Simulation summary

Crystal	Symmetry	System	Method	Remark	Result	observed
Tl3AgP2Se2	P-4m2	-	PET-OMAD-S (machine-learned potential)	-	C44 26.89 GPa; ν_VRH 0.325; longitudinal acoustic velocity (polycrystalline average) 3.348 km s⁻¹; v_t (polycrystal) 1.704 km s⁻¹; θ_D from elastic constants 187.7 K	-
TaZrScO6	P4_2nm	-	hybrid DFT (HSE06)	-	calculated VBM–CBM gap 4.9 eV	-
AlZn2AgS2O2	Fmm2	-	DFT (r2SCAN)	-	mean bond length at the O site for 4-fold coordination 2.077 Å	-
HfMo3CN3	P4mm	-	DFT (PBEsol)	-	minimum optical phonon frequency ω_min at the Γ point (imaginary modes negative) -219.2 cm-1	-
magnesium tin nitride	I-42d	-	DFT (r2SCAN)	doubtful: two programs disagree under PBEsol	harmonic average of the effective mass of holes over crystal directions 0.429 m_e	-
Ir7Fe	Fm-3m	pressurized to 15 GPa	hybrid DFT (HSE06)	not the ground state	density of states within about 0.2 eV of the Fermi energy 0.611 states/eV per atom; spin polarisation of the electronic states near the Fermi level -6.95 %; maximum local spin moment 3.693 μB	-
Si2Te3S	Cm	-	RPA@r2SCAN	doubtful: the cell and its end members may not have kept one structure	ΔH_mix relative to SiS2 (Ibam) and SiTe2 (Ibam) 28.49 meV per atom	-
YLa3P4	Pm-3m	-	DFT (PBEsol)	-	compression modulus 80 GPa	-
YTeBr	Pmmn	ε_biax = +1% in the (001) plane	DFT (LDA)	without LO-TO splitting	highest optical phonon frequency at Γ 201 cm-1	-
ordered Cs0.5K0.5H	R3m	in the CsRbH2 lattice	B3LYP	-	calculated VBM–CBM gap 4.1 eV	-
ordered Cd0.25Hg0.5Zn0.25Te	Amm2	-	HISS	-	electron band mass 0.07 m_e	-
Sn4Mn	Fmmm	-	hybrid DFT (HSE06)	-	density of states within about 0.4 eV of the Fermi energy 0.451 states/eV per atom; maximum local spin moment 4.180 μB	-
Cu2YP2	P-3m1	-	DFT (PBEsol)	-	C33 188.5 GPa; C44 34.03 GPa; direction-averaged Drude plasma frequency 5.005 eV; basal-plane Drude plasma energy ħω_p 5.025 eV; Drude plasma frequency for light polarized along c 4.967 eV; (ρλ)_avg over directions 12.11 10⁻¹⁶ Ω m²	-
CdPbSTe	R3m	-	HISS	-	mean atomic volume 33 Å³/atom	-
chalcopyrite zinc tin diarsenide	I-42d	ε_biax = +0.5% in the (001) plane	DFT (r2SCAN)	-	calculated VBM–CBM gap 0.3 eV	unstrained ZnSnAs2 (chalcopyrite, I-42d): band gap 0.73 eV (300 K)
stibnite antimony(III) sulfide	Pnma	-	rVV10	-	mean atomic volume 25 Å³/atom	volume 24.25 Å³/atom (diffraction)